Simulation summary

According to HSE, aluminate sodalite Cd4Al6O12S has a calculated band gap of 4.36 eV.
According to HSE, Sr6CaZr(BO3)6 (R-3, rhombohedral) has a calculated band gap of 6.02 eV.
At the r²SCAN level, Nb3Si2 (P4/mbm, tetragonal) shows a calculated band gap of 0.00 eV.
When Li2CdSnS4 (Pmn21) is measured, the band gap is 3.26 eV (powder, diffuse reflectance). According to HSE, Li2CdSnS4 (I-42m, tetragonal) has a calculated band gap of 3.01 eV.
According to r²SCAN, Y2MgN (P63/mmc) has a calculated band gap of 0.00 eV.
According to HSE, MnIrBr6 (C2/m, monoclinic) has a calculated band gap of 0.00 eV.
At the DD-RSH-CAM level, Ca2VN3 (C2/c, monoclinic) shows a calculated band gap of 3.25 eV.
At the HSE level, Mg2CdTe3 (Cc, monoclinic) shows a calculated band gap of 2.70 eV.
At the HSE level, Hg3SbBr2Cl (Pm, monoclinic) shows a calculated band gap of 1.16 eV.
At the HSE level, chalcopyrite NaPN2 (I-42d) shows a calculated band gap of 6.16 eV.
At the HSE level, Pb8Ti8O23 (Pm, monoclinic) shows a calculated band gap of 0.81 eV.
At the HSE level, BiCuO2 (P2_1/m, monoclinic) shows a calculated band gap of 1.83 eV.
At the G0W0 with spin-orbit coupling level, Ga4GeSb2Se (I-42m, tetragonal) shows a calculated band gap of 0.43 eV.
At the HSE level, Te2O3F2 (P-1) shows a calculated band gap of 4.69 eV.
According to r²SCAN, Sc3RuB7 (Cmcm, orthorhombic) has a calculated band gap of 0.00 eV.
At the HSE level, Mg2CoTa2O8 (C2/c, monoclinic) shows a calculated band gap of 4.28 eV.
At the GGA-PBEsol level, Y8TiN6 (R-3, rhombohedral) shows a calculated band gap of 0.00 eV.
According to HSE, CuGeAsS (Pmn2_1, orthorhombic) has a calculated band gap of 0.91 eV.
At the HSEsol level, defect chalcopyrite CdGa2Te4 (I-4) shows a calculated band gap of 1.95 eV.
According to r2SCANh, SrZr2O5 (Pnma) has a calculated band gap of 5.49 eV.
According to HSE, Na6WP4 (P6_3mc, hexagonal) has a calculated band gap of 1.88 eV.
According to HSE, Sr3AlO4F (I4/mcm, tetragonal) has a calculated band gap of 5.91 eV.
According to GGA-PBEsol, Nd2IrAg (P2_1/m, monoclinic) (remark: 4f levels left out) has a calculated band gap of 0.00 eV.
At the r2SCAN0 level, Rb3YF6 (I4/mmm, tetragonal) shows a calculated band gap of 8.22 eV.